Simulation summary

[LDA] LaHCl2 [R3m], two-dimensional (2D) nanosheet, 2 layers thick: calculated VBM–CBM gap = 3.96 eV
[PBEsol] Nb2Mn3Ge [R-3m], neutral Ge-on-Nb antisite, 24-atom cell, from the pure elements: formation energy E_f = 1.08 eV
[PET-OMat-S (machine-learned potential)] barium lead calcium telluride BaPb3Ca4Te8 [I4/mmm]: aggregate shear-wave velocity V_S = 1.923 km s⁻¹, Debye temperature Θ_D from the average sound velocity = 193.7 K
[r2SCAN+rVV10] Ti2CrZn intermetallic [P4/mmm], (110) facet, 10.8 Å thick film: density of states within about 0.2 eV of the Fermi energy = 1.194 states/eV per atom
[HISS] hafnium titanium vanadium oxide HfTi2VO8, (001)-oriented slab, roughly 10 angstroms thick, using the ordered phase's crystallographic axes: maximum atom-resolved spin moment = 0.851 μ_B
[vdW-DF3-opt2] Mo2NiAl5 intermetallic [P4/mmm]: density of states within about 0.4 eV of the Fermi energy = 0.661 states/eV per atom
[r2SCAN] Al2In4B2SbAs7 [Cm]: mean atomic volume = 23.8 Å³ per atom
[HSE06] Fe3Ge [Pm-3m]: density of states within about 0.4 eV of the Fermi energy = 0.267 states/eV per atom, spin polarization around the Fermi energy = -3.52 %, maximum atom-resolved spin moment = 2.867 μ_B [lab value: ordered moment 2.2 μB (for Fe, magnetization and Mossbauer spectroscopy)]